Formula & Symmetry & System & Method & Remark & Result & experiment \\
\hline
InBAl$_2$N$_4$ & P3m1 & - & DFT (LDA) & doubtful: it includes the strain energy of another functional's geometry & ΔH$_f$ -0.95 eV per atom & - \\
Cd$_4$S$_3$Se & C2/m & (001) biaxial strain, ε$_∥$ = -1.5%, ε$_⊥$ = 0 & PET-OMAD-S (machine-learned potential) & - & strain-induced change in total energy 5.303 meV/atom; avg. in-plane stress (+ = tension) -2.905 GPa & - \\
Hg$_2$SSe & P3m1 & - & rev-vdW-DF2 & - & volume per atom 28.6 Å³/atom & - \\
TaW$_2$MoSe$_8$ & Pmm2 & - & PBE+D3(BJ) & - & ΔH$_f$ -0.64 eV per atom & - \\
GaAlP$_2$ & P$\bar{4}$m2 & biaxially strained by -1.6% in the (100) plane & r2SCAN+D3(BJ) & - & average electron effective mass 0.39 m0 & - \\
BaCl2 & P-3m1 & - & r2SCAN+rVV10 & doubtful: it includes the strain energy of another functional's geometry & ΔH$_f$ -2.80 eV per atom & BaCl2 (Pnma): formation enthalpy = -858.5 kJ/mol, or -2.966 eV/atom (298 K, experimental value from the JANAF tables) \\
VPtSSe$_3$ & P3m1 & biaxially strained by -3% in the (0001) plane & PBE+D3(BJ) & - & unit-cell edge length a 3.474 angstrom; lattice parameter c 10.87 angstrom; crystal density 7.529 g/cm³; mean distance to the closest neighbouring atom 2.453 angstrom; d$_{min}$(Pt–first shell) 2.477 angstrom; maximum first-shell bond length around platinum 2.482 angstrom & - \\
BiIn$_2$SbTe$_6$ & - & 2D form, uniaxial strain ε$_{xx}$ = -1%, x ∥ shortest lattice vector & DFT-PBE & - & calculated lowest direct bandgap 0.248 eV & - \\